Calculations on tetragonal ordered PbHf0.5Zr0.5O3 (space group #107) ((110) plane strained biaxially by +2%) with GGA-PBEsol yield an E(ε) − E(0) of 8.563 meV/atom and an average of the two in-plane principal stresses (tension taken as positive) of 4.798 GPa.

With Stillinger-Weber (force field), we obtain for monoclinic ordered Cd0.75Zn0.25S (space group #8) (-2.4% uniaxial strain parallel to [100]) an E(ε) − E(0) of 4.071 meV/atom and a uniaxial normal stress (compression negative) of -2.289 GPa.

Calculations on trirutile lithium hexafluorotitanate ((001) plane strained biaxially by -3%) with HSE yield a calculated electronic band gap of 6.7 eV.

Calculations on FeNi3B2 (space group Fmm2) with GGA-PBE yield a distance from B to its farthest first-shell neighbor of 2.157 Å.

With GGA-PBEsol, we obtain for an ultrathin sheet of TaSnS4 (uniaxially strained in-plane by -1.5%, normal to a shortest lattice vector) a work function φ of 5.5 eV.

Calculations on 211 MAX phase Zr2AlC with PET-OMat-S (machine-learned potential) yield a formation enthalpy of -0.7 eV atom⁻¹.

With SevenNet-0 (machine-learned potential), we obtain for tetragonal Sr2MnSnO6 (space group #87) (remark: without LO-TO splitting) a highest optical phonon frequency at Γ of 637 1/cm.

Calculations on Ba2SrTi3O9 (space group P4/mmm) (-1.5% uniaxial strain along [100]) with r²SCAN (remark: doubtful) yield a direction-averaged hole mass mh (harmonic mean) of 1.240 mₑ.

Calculations on an ultrathin sheet of In5GaS6 with HSE06@PBE yield a calculated electronic band gap of 2.8 eV.

With GGA-PBE, we obtain for trigonal HfZrTaO6 (space group #156) a volume of 11 A^3/atom.

Calculations on orthorhombic CuSe (cupric selenide) (space group #63) with PBE+D3(BJ) yield a volume of 19 A^3/atom. Experimentally, CuSe (P63/mmc) has a volume of 19.31 Å³/atom (diffraction).

Calculations on cubic CeOS (space group #216) with HSE yield a calculated electronic band gap of 2.3 eV.

Calculations on rhombohedral ordered Ga0.5Al0.5Sb (space group #160) (ε = -2.25% along [0001], all other strain components zero) with HSE06@PBE yield a calculated smallest valence-to-conduction band gap at the same k-point of 0.727 eV.

With MACE-MPA-0 (machine-learned potential), we obtain for tetragonal Li4PbN2 (space group #141) a volume of 14 A^3/atom.

With HSE, we obtain for rhombohedral ordered Ge0.2Si0.8 (space group #160) a calculated electronic band gap of 1.1 eV. Measurements on Ge0.2Si0.8 (alloy, amorphous) find an optical gap of 1.62 eV (film, hydrogenated (a-Si1-xGex:H), glow discharge).

Calculations on BaPb2Sn3O9 (space group P4/mmm) with optB88-vdW yield a formation enthalpy of -1.9 eV atom⁻¹.

Calculations on wurtzite aluminum monophosphide (under an applied pressure of 1 GPa) with r2SCAN+D3(BJ) yield a volume of 20 A^3/atom.

With PET-OMat-S (machine-learned potential), we obtain for an ultrathin sheet of ZnIn2S4 (zinc thioindate) (+3% uniaxial strain along the shortest lattice vector) an E(ε) − E(0) of 3.899 meV/atom and an in-plane uniaxial stress (+ tensile, − compressive) of 2.307 N/m.

With SevenNet-l3i5 (machine-learned potential), we obtain for trigonal LaNdO3 (space group #156) a lowest optical-branch frequency at the BZ center (negative for an imaginary mode) of 98.36 1/cm.

Calculations on 14H-SiC (space group P3m1) (-0.8% biaxial strain in the (0001) plane) with PBE0@PBE yield a calculated electronic band gap of 3.3 eV. Experiment gives unstrained SiC (4H, P63mc) a band gap of 3.26 eV (indirect).

Calculations on trigonal Sn2SbAuS5 (space group #156) with GGA-PBE yield a volumetric mass density of 5.367 g/cm3, a mean nearest-neighbour distance of 2.653 Å, a unit-cell parameter a of 3.981 Å and a mean first-shell distance at the S site of 2.973 Å.

With r2SCAN+rVV10, we obtain for tetragonal HgZn2PSb (space group #99) a calculated electronic band gap of 0.0 eV.

Calculations on TaC (space group P63mc) with r²SCAN yield a density of states N(E) averaged over approximately EF ± 0.4 eV of 0.382 states/eV per atom.

With r²SCAN, we obtain for monoclinic ZrSn2PtSe8 (space group #12) a unit-cell parameter a of 13.13 Å, a unit-cell edge length b of 7.734 Å, a unit-cell edge length c of 7.471 Å, a volumetric mass density of 6.098 g/cm3, a mean nearest-neighbour distance of 2.602 Å and a conventional unit-cell parameter β of 124.0 degrees.